Formula & Symmetry & System & Theory & Result & measured \\
\hline
Ra2CaBi2 & Cc & Rb substituting for Ra (5-fold site), 1 in 12 & r2SCAN meta-GGA & unit-cell edge length a 5.273 angstrom; b-axis lattice constant 19.84 angstrom; c-axis length 9.067 angstrom; ⟨d_NN⟩ (dopant site, 5-fold coordination) 3.885 angstrom; ΔV/V (per-atom volumes) 0.448 % & - \\
YScInN3 & P2/m & - & r2SCAN meta-GGA & unit-cell edge length a 5.784 angstrom; b-axis lattice constant 3.340 angstrom; c-axis length 8.021 angstrom & - \\
Co3Ni2Cu2 & R3m & iridium atom occupying a cobalt lattice site (next to 9 Co and 3 Ni), 8.33% Ir doping & r2SCAN meta-GGA & unit-cell edge length a 2.492 angstrom; c-axis length 43.22 angstrom; ⟨d_NN⟩ (dopant site, 12-fold coordination) 2.504 angstrom; ΔV/V (per-atom volumes) 1.761 % & - \\
scheelite-type YVO4 & I41/a & - & r2SCAN meta-GGA & unit-cell edge length a 5.034 angstrom; c-axis length 11.20 angstrom & a = 5.04, c = 11.24 Å (powder, X-ray diffraction) \\
Mo2SSe2Te & P3m1 & bismuth atom occupying a tellurium lattice site, substituted fraction x = 1/4 & r2SCAN+rVV10 & unit-cell edge length a 3.316 angstrom; c-axis length 13.30 angstrom; ⟨d_NN⟩ (dopant site, 3-fold coordination) 2.893 angstrom; ΔV/V (per-atom volumes) 0.135 % & - \\
Hf3Mn2Ir & P4/mmm & Co substituting for Mn, 1 in 8 & r2SCAN meta-GGA & unit-cell edge length a 3.176 angstrom; c-axis length 9.583 angstrom; ⟨d_NN⟩ (dopant site, 8-fold coordination) 2.740 angstrom; ΔV/V (per-atom volumes) -0.320 % & - \\
Cu4Ga3AlO8 & P-3m1 & - & r2SCAN meta-GGA & unit-cell edge length a 2.935 angstrom; c-axis length 22.81 angstrom & - \\
PtSSe & - & phosphorus atom occupying a selenium lattice site (site 3 of 4) in a sheet, substituted fraction x = 1/12 & r2SCAN meta-GGA & unit-cell edge length a 3.620 angstrom; b-axis lattice constant 12.54 angstrom; distance between the outermost atomic planes 2.875 angstrom; ⟨d_NN⟩ (dopant site, 3-fold coordination) 2.323 angstrom; per-atom area change ΔA/A_0 0.246 % & - \\
TiZnIn2 & P4/mmm & Mn substituting for Ti, 25% Mn & r2SCAN meta-GGA & unit-cell edge length a 4.269 angstrom; c-axis length 4.124 angstrom; ⟨d_NN⟩ (dopant site, 12-fold coordination) 2.983 angstrom; ΔV/V (per-atom volumes) 1.349 % & - \\
MnIn & P4/mmm & - & DFT (PBEsol) & unit-cell edge length a 2.901 angstrom; c-axis length 3.865 angstrom; theoretical density 8.666 g/cm³; mean nearest-neighbour distance 2.818 angstrom; average distance d_avg from Mn to the 12 nearest atoms 2.846 angstrom & - \\
LiH3O2 & C2/m & P substituting for O (3-fold site), 1 in 16 & r2SCAN+D3(BJ) & unit-cell edge length a 7.626 angstrom; b-axis lattice constant 8.198 angstrom; c-axis length 3.189 angstrom; d_avg (doped site to nearest atom) 1.406 angstrom; ΔV/V (per-atom volumes) 7.528 % & - \\
SrCaAg2 & Pmma & - & r2SCAN meta-GGA & unit-cell edge length a 4.703 angstrom; b-axis lattice constant 4.275 angstrom; c-axis length 11.63 angstrom & - \\
Au3Ag & P-6m2 & - & r2SCAN meta-GGA & unit-cell edge length a 2.889 angstrom; c-axis length 9.715 angstrom; theoretical density 16.53 g/cm³; mean nearest-neighbour distance 2.889 angstrom; shortest interatomic distance 2.889 angstrom & - \\
AlIn3As4 & P-43m & tellurium atom occupying an arsenic lattice site, substituted fraction x = 1/16 & r2SCAN meta-GGA & unit-cell edge length a 6.046 angstrom; ⟨d_NN⟩ (dopant site, 4-fold coordination) 2.858 angstrom; ΔV/V (per-atom volumes) 2.580 % & - \\
Nb2MoAl9 & C2/m & - & r2SCAN meta-GGA & unit-cell edge length a 9.283 angstrom; b-axis lattice constant 3.873 angstrom; c-axis length 11.31 angstrom & - \\
TaWSSe3 & P-3m1 & P substituting for Se (site 2 of 3), 1 in 18 & r2SCAN+D3(BJ) & unit-cell edge length a 3.336 angstrom; c-axis length 25.67 angstrom; ⟨d_NN⟩ (dopant site, 3-fold coordination) 2.425 angstrom; ΔV/V (per-atom volumes) -0.240 % & - \\